{"formula": "SrTh3Ni4", "sg": "Pmmn", "case": "(001) surface", "xc": "r²SCAN+rVV10", "vacuum work function [eV]": 2.73}
{"formula": "CdAlBSe4", "sg": "I-4", "xc": "r²SCAN+rVV10", "calculated lowest direct bandgap [eV]": 2.41}
{"formula": "SrLaSbTe", "sg": "P4/mmm", "xc": "r²SCAN+rVV10", "volume per atom [Å³/atom]": 35.8}
{"formula": "negatively charged NV center in diamond at a strain of (0%, 0%, +1%) and a ¹³C abundance of 6.48%", "xc": "Our DFT code (PBE, 216 sites) and PyCCE", "Fermi contact hyperfine coupling a of ¹³C at C1 [MHz]": 119, "number of nuclear memory qubits per defect": 2.29, "free-induction decay time T2* [µs]": 0.294}
{"formula": "Ti4VSn3", "sg": "P-31m", "xc": "DFT-r2SCAN", "magnetic moment per atom [Bohr magnetons per atom]": 0.09}
{"formula": "CsTaO3", "sg": "Pbcm", "xc": "DFT-r2SCAN", "magnetic moment per atom [Bohr magnetons per atom]": 0.00}
{"formula": "Ni4SiP", "sg": "P-6", "case": "(10-11) surface", "xc": "RPBE", "adsorption energy of atomic hydrogen at the GGA-RPBE level [eV]": -0.62}
{"formula": "OsRh5P3", "sg": "I-4m2", "xc": "DFT-r2SCAN", "magnetic moment per atom [Bohr magnetons per atom]": 0.00}
{"formula": "chalcopyrite CuGaS2", "xc": "DFT-r2SCAN", "ρ [g/cc]": 4.41, "energy above the lowest-energy combination of other phases [meV/atom]": -69, "atomization energy per atom [eV atom⁻¹]": 3.86, "lab value": "density = 4.35 g/cm³ (gallite, calculated from X-ray cell)"}
{"formula": "Ca3(CN2)S2", "sg": "P-3m1", "case": "anion: N", "xc": "DFT-r2SCAN", "hydrolysis energy (forming NH3) [eV per H₂O]": -0.93}
{"formula": "CaCN2", "sg": "R-3m", "xc": "r²SCAN+U, at the excited state's structure", "energy separation from the Eu²⁺ 5d level up to the CBM [eV]": 0.59}
{"formula": "InSb at −0.7% strain", "xc": "HSE with spin-orbit coupling, exact exchange interpolated by composition", "energy of the lowest X or L valley above the Γ valley [eV]": 0.670}
{"formula": "ZrGa2", "sg": "I4/mmm", "case": "(001) surface", "xc": "DFT-r2SCAN", "specific surface energy [J m⁻²]": 1.00}
{"formula": "crystal of GaAs grown at anion share 0.53 and a temperature of 900 °C, with beryllium doping of 10^19.6 per cm³", "xc": "HSE (33% exact exchange) defect energies in mass action", "log10 of the free hole concentration p in cm⁻³": 19.60, "base-10 logarithm of the equilibrium solubility in cm⁻³": 20.21, "chemical potential excess over saturation [eV]": -0.293}
{"formula": "Ni3GaBi2", "sg": "R-3m", "case": "(0001) surface, alternate slab termination, spin-restricted", "xc": "DFT-r2SCAN", "specific surface energy [J m⁻²]": 0.74}
{"formula": "YAgTe2", "sg": "P3m1", "xc": "r²SCAN+rVV10", "ρ [g/cc]": 5.97, "energy above the lowest-energy combination of other phases [meV/atom]": 31, "atomization energy per atom [eV atom⁻¹]": 4.17, "lab value": "density = 6.6 g/cm³ (trigonal, CuScS2 type, X-ray)"}
{"formula": "ScCu4Sn", "sg": "F-43m", "xc": "DFT-r2SCAN", "formation energy [eV atom⁻¹]": -0.20}
{"formula": "rock-salt CaSe", "sg": "Fm-3m", "case": "ion: Ca, by: vacancy", "xc": "the learned potential PET-MAD (on structures that it relaxed and DFT didn't)", "MLIP energy barrier for calcium migration via the vacancy mechanism [eV]": 1.74, "MLIP migration energy for three-dimensional vacancy-mediated Ca diffusion [eV]": 1.74}
{"formula": "Ir3Au/Ru(0001) at −1% strain, 100 °C, 10000 Pa", "xc": "VASP (RPBE)", "energy of the most favorable exchange with the second layer [eV]": 0.08, "barrier height for OH + H [eV]": 0.75, "cleaning time (log10 of the value in seconds)": 2.98}
{"formula": "LaYAl2O6", "sg": "Pmc21", "xc": "DFT-r2SCAN", "volume per atom [Å³/atom]": 10.6}
{"formula": "Rb5TeCl3", "sg": "P4/mmm", "xc": "r²SCAN+rVV10", "magnetic moment per atom [Bohr magnetons per atom]": 0.00}
{"formula": "crystal of ZnTe grown at anion share 0 and a temperature of 1000 °C, with phosphorus doping of 10^19.22 per cm³", "xc": "Our DFT code (r²SCAN)", "log10 of the free hole concentration p in cm⁻³": 19.22, "log₁₀(compensating charge density/cm⁻³)": 15, "chemical potential excess over saturation [eV]": -0.613}
{"formula": "SmTiO3Cl", "sg": "C2/m", "xc": "DFT-HSE06", "remark": "4f levels left out", "calculated lowest direct bandgap [eV]": 5.01}
{"formula": "ullmannite-type PdSbS", "xc": "r²SCAN+rVV10", "volume per atom [Å³/atom]": 20.0}
{"formula": "Si–NH–Si dimer bearing H2N on the left Si atom and CH3 on the right", "xc": "VASP (PBE, half hole)", "Si(2p) core-electron binding energy shift at the right atom [eV]": 0.99}
{"formula": "SmPaO4", "sg": "P4/mmm", "xc": "DFT-r2SCAN", "ρ [g/cc]": 9.24, "energy above the lowest-energy combination of other phases [meV/atom]": 16}
{"formula": "Cu5Zn6S9", "sg": "P3m1", "xc": "DFT-r2SCAN", "volume per atom [Å³/atom]": 17.8}
{"formula": "C15 LaRu2", "xc": "DFT (LDA)", "ρ [g/cc]": 10.56, "density of states at the Fermi level [per eV per atom]": 1.25}
{"formula": "Re10Ga11Si9", "sg": "P1", "xc": "DFT-r2SCAN", "ρ [g/cc]": 11.67, "energy above the lowest-energy combination of other phases [meV/atom]": 32, "atomization energy per atom [eV atom⁻¹]": 5.23, "density of states at the Fermi level [per eV per atom]": 0.15}
{"formula": "LiSiBO4", "sg": "C2221", "xc": "DFT-r2SCAN", "volume per atom [Å³/atom]": 9.5, "lab value": "LiSiBO4 (I-4): volume = 9.29 Å³/atom (diffraction)"}
{"formula": "KCaBi", "sg": "Pnma", "xc": "DFT-r2SCAN", "calculated E_gap [eV]": 1.44}
{"formula": "ThFe2Ge2", "sg": "I4/mmm", "xc": "DFT-r2SCAN", "magnetic moment per atom [Bohr magnetons per atom]": 0.00}